Computed values

PBE gives CoNa3O3 in I-43m a mean atomic volume of 15.8 Å3/atom. Experiment gives CoNa3O3 (P-1) a volume of 13.78 Å³/atom (diffraction).

MACE-MPA-0 (machine-learned potential) gives fcc erbium (-0.8% strain applied along the [001] axis) a mean atomic volume of 30.6 Å3/atom. Experiment gives unstrained Er (P63/mmc) a volume of 30.50 Å³/atom (43 K, diffraction).